DFT results

In experiments on N2 (Pa-3), the optical gap is 8.5 eV (film, 6 K, VUV absorption).
Q: What does DD-RSH-CAM give for alpha-N [Pa$\bar{3}$] (under uniaxial strain of -3.6% in the [110] direction, other dimensions fixed)?
A: The calculated band-gap energy is 14.74 eV.

In experiments on AgSbTe2 (alloy, Fm-3m), the transverse speed of sound is 1.629 km/s (97% dense, ultrasonic pulse-echo).
Task: estimate the WC result for AgSbTe$_2$ [Amm2].
Answer: shear sound speed (polycrystalline) 1.607 km/s and Debye temperature (elastic) 179.9 K

Q: What does PBEsol+D3 give for F$_3$KPb [Pm$\bar{3}$m]?
A: The formation energy is -2.61 eV atom⁻¹.

Task: estimate the PET-OMat-S (machine-learned potential) result for Ba$_2$GaMg$_4$Sn$_3$ [P$\bar{4}$m2] (+0.5% axial strain in the [001] direction).
Answer: strain energy 0.097 meV/atom and uniaxial stress (+ tensile, − compressive) 0.224 GPa

Task: estimate the LDA (VWN) result for C$_3$Nb$_2$W$_2$ [C2/m].
Answer: density of states within about 0.2 eV of the Fermi energy 0.380 states/eV per atom

Q: What does HSE06 give for BiS$_2$ [C2/m] (under 2 GPa)?
A: The average volume per atom is 23.2 Å³ per atom.

Q: What does r2SCAN+D3(BJ) give for GaS$_3$Sb$_3$Te$_3$ [Pm] (-0.5% axial strain in the [010] direction)?
A: The strain energy is 0.183 meV/atom and the uniaxial stress (+ tensile, − compressive) is -0.419 GPa.

Task: estimate the r2SCAN result for orthorhombic Cd1 Cs1 F5 Na2 [#71].
Answer: median of the energy distribution of optical transitions 13.96 eV